Crystal & Symmetry & System & Method & Result & experiment \\
\hline
HfZrSi2 & P4/mmm & +2% uniaxial strain along [100] & DFT-r2SCAN & cell length c 5.363 Å; density ρ 6.951 g/cm3; average nearest-neighbor distance 2.681 Å; minimum first-shell coordination distance d_min of Hf 2.681 Å; longest Hf bond length in the first coordination shell 2.695 Å; average transverse strain -0.741 % & - \\
Mn5Fe2Co3 & No. 123 & - & DFT-PBEsol & average volume per atom 10.9 Å³ per atom & - \\
C7H7NO3Te & No. 2 & - & HSE06+D3 & theoretical energy band gap 2.63 eV & - \\
HgSe & No. 194 & - & vdW-DF3-opt1 & mean density of states in a window of roughly ±0.2 eV centred on EF 0.448 states/eV per atom; average Fermi velocity 2.539 10⁵ m/s & - \\
AuSnAs & No. 5 & - & N12-SX & theoretical energy band gap 0.37 eV & - \\
AgCuO2 & P21/c & - & MACE-MPA-0 (machine-learned potential) & average volume per atom 12.4 Å³ per atom & volume = 11.88 Å³/atom (diffraction) \\
MnFeSn & No. 62 & - & DFT-HSE06 & average volume per atom 17.1 Å³ per atom & - \\
Ca2LaBiO6 & No. 12 & - & SevenNet-0 (machine-learned potential) & isotropic shear modulus μ (Hill approximation) 43.72 GPa; Hill-averaged Young's modulus 115.2 GPa; isotropic Poisson ratio (VRH) 0.317; vL (polycrystal) 5.414 km s⁻¹; transverse elastic wave velocity in the polycrystal 2.800 km s⁻¹; Debye temperature from elastic wave velocities 373.4 K & - \\
MgPb4S5 & R-3m & - & DFT-HSE06 & theoretical energy band gap 0.77 eV & - \\
Ba2SnIn & No. 8 & - & DFT-r2SCAN & minimum first-shell coordination distance d_min of In 2.949 Å; longest In bond length in the first coordination shell 2.949 Å & - \\
α′-CoFe & - & (110) biaxial strain, ε = +3% & EAM (force field) & elastic strain energy 20.07 meV per atom; average in-plane stress (tensile positive) 8.748 GPa & - \\
In2AlN3 & P3m1 & - & DFT-PBEsol & average volume per atom 13.7 Å³ per atom & - \\